The (010) surface of SnGeSi in Cm (6.3 Å film, hydrogen-capped) was studied in HSEsol, where its calculated smallest direct gap equals 2.136 eV.

cesium fluorosilicate in Fm$\bar{3}$m was studied in DFT-PBE, where its calculated smallest direct gap equals 7.201 eV.

Within DFT-PBE, the (11$\bar{2}$0) face of BiTlSeTe in R3m (film 8.7 angstroms in thickness) is found to have a calculated smallest direct gap of 1.154 eV.

Within PBE+D3(BJ), the (11$\bar{2}$0) face of Si$_2$CGe in R3m (film 3.4 angstroms in thickness) is found to have a calculated smallest direct gap of 0.699 eV.

Within PBE0@PBE, the (010) face of ZnCd$_2$STe$_2$ in Cm (film 8.8 angstroms in thickness) is found to have a calculated smallest direct gap of 3.052 eV.

The (11$\bar{2}$0) face of ordered Cs$_{0.5}$Na$_{0.5}$Cl in R$\bar{3}$m (film 11.1 angstroms in thickness) was studied in SCAN, where its calculated smallest direct gap equals 4.860 eV.

Within HSE06@PBE, the (010) surface of monoclinic HfO2 in P21/c (5.2 Å film) is found to have a calculated smallest direct gap of 3.460 eV. In experiments on bulk HfO2 (monoclinic, P21/c), the smallest direct gap is 5.61 eV (powder, 300 K, diffuse reflectance).

The (001) face of rock-salt barium selenide (film 6.7 angstroms in thickness) was studied in PBE+D3, where its calculated smallest direct gap equals 2.175 eV. Experiment gives bulk BaSe (NaCl structure, Fm-3m) a smallest direct gap of 3.66 eV (2 K, at X).

The (001) surface of rutile MgF2 in P42/mnm (13.7 Å film) was studied in DFT-PBEsol, where its calculated smallest direct gap equals 6.106 eV. As measured, bulk MgF2 (P42/mnm) has a band gap of 12.4 eV (reflectance).

BiScLi$_2$S$_4$ in C2/m was studied in SCAN, where its calculated smallest direct gap equals 2.145 eV.

The (11$\bar{2}$0) face of SrKCO$_3$F in P$\bar{6}$m2 (film 5.2 angstroms in thickness) was studied in DFT-PBE, where its calculated smallest direct gap equals 3.464 eV. When bulk SrKCO3F (P-6m2) is measured, the optical gap is 6.36 eV (single crystal, UV transmission cut-off wavelength).

Mg$_3$Se$_2$S in Cmc2$_1$ was studied in HSE06@PBE, where its calculated smallest direct gap equals 3.802 eV.

Within DFT (LDA), the (11$\bar{2}$0) face of KO$_3$Br in R3m (film 17.8 angstroms in thickness) is found to have a calculated smallest direct gap of 3.893 eV.

PtSnS$_4$ in C2/m was studied in DFT (LDA), where its calculated smallest direct gap equals 1.160 eV.

YKF$_2$I$_2$ in R3m was studied in PBE+D3(BJ), where its calculated smallest direct gap equals 0.748 eV.

Within HSE06+D3(BJ), the (010) face of GaIn$_2$Sb$_2$As in Cm (film 9.0 angstroms in thickness) is found to have a calculated smallest direct gap of 1.390 eV.

The (100) face of ordered Si$_{0.5}$Ge$_{0.5}$C in P$\bar{4}$m2 (7.9-Å-thick slab passivated with hydrogen) was studied in HSE06@PBE, where its calculated smallest direct gap equals 3.173 eV.

The (110) face of rutile-type silicon dioxide (film 5.9 angstroms in thickness) was studied in DFT-PBEsol, where its calculated smallest direct gap equals 4.168 eV. Experiment gives bulk SiO2 (P42/mnm) an optical gap of 8.75 eV (single crystal, 290 K, optical absorption threshold).

Within HSE06@PBE, a sheet of PbFBr in P4/nmm (1 layer) is found to have a calculated smallest direct gap of 4.475 eV.

The (010) face of Al$_3$Ga$_2$P$_2$As$_3$ in Cm (film 7.9 angstroms in thickness) was studied in HSE06@PBE, where its calculated smallest direct gap equals 2.174 eV.

Within hybrid DFT (HSE06), silicon is found to have a calculated smallest direct gap of 3.315 eV. When Si (Fd-3m) is measured, the smallest direct gap is 3.4 eV (diamond, approximate).

Within LAK, the (11$\bar{2}$0) face of Pb$_3$S$_2$Se in P$\bar{3}$m1 (film 4.2 angstroms in thickness) is found to have a calculated smallest direct gap of 2.163 eV.

Within DFT-PBEsol, the (110) face of potassium fluoride in Fm$\bar{3}$m (film 9.4 angstroms in thickness) is found to have a calculated smallest direct gap of 4.764 eV. As measured, bulk KF (rocksalt, Fm-3m) has a band gap of 10.7 eV.

A free-standing 2D crystal of PtSnSSe$_3$ in Pm (1-layer) was studied in hybrid DFT (HSE06), where its calculated smallest direct gap equals 1.925 eV.

A film with its surfaces parallel to the (110) planes of mercuric telluride (thickness ≈ 7 Å) was studied in HSE06@PBE, where its calculated smallest direct gap equals 1.291 eV.

Within HSE06@PBE, the (11-20) surface of MgZnO2 in P3m1 (8.2 Å film) is found to have a calculated smallest direct gap of 3.906 eV. Experimentally, MgZnO2 (alloy, P63mc) has a band gap of 4.5 eV (film).

Within PBE0@PBE, the (10$\bar{1}$0) face of 2H-gallium(III) arsenide (film 13.9 angstroms in thickness) is found to have a calculated smallest direct gap of 2.120 eV. As measured, bulk GaAs (cubic, F-43m) has a band gap of 1.42 eV (direct).

A free-standing 2D crystal of Mg$_2$CaI$_6$ in C2/m (1-layer) was studied in PBE+D3, where its calculated smallest direct gap equals 3.681 eV.

Within DFT-PBEsol, the (100) face of In$_3$PAs$_2$ in Imm2 (film 4.3 angstroms in thickness) is found to have a calculated smallest direct gap of 1.620 eV. Measurements on bulk In3PAs2 (alloy, F-43m) find a band gap of 0.7 eV (0 K, transmission edge and photoluminescence).

Within HSE06@PBE, the (010) face of BaNCSCl in P2$_1$/m (film 11.4 angstroms in thickness) is found to have a calculated smallest direct gap of 5.228 eV.

A sheet of Pt5S2Se8 in C2/m (2 layers) was studied in optB88-vdW, where its calculated smallest direct gap equals 0.601 eV.

The (11$\bar{2}$0) face of CuPt-ordered GaP$_{0.5}$As$_{0.5}$ (film 5.9 angstroms in thickness) was studied in HSEsol, where its calculated smallest direct gap equals 1.100 eV. As measured, GaP0.5As0.5 (alloy, F-43m) has a smallest direct gap of 2.04 eV (polycrystal, 1e+17 carriers per cm³, 300 K, electroreflectance).